Calculated properties

AgZn2Al (Pmm2)
functional: r2SCAN meta-GGA
density: 7.19 g/cm³
energy above competing phases: 43 meV/atom
cohesive energy: 2.34 eV/atom
states at Fermi level: 0.25 per eV per atom

CaMnO3 (R-3)
functional: r2SCAN meta-GGA
computed least direct gap: 2.54 eV
expt.: CaMnO3 (Pnma): optical gap = 1.55 eV (at room temperature, from the onset of optical conductivity)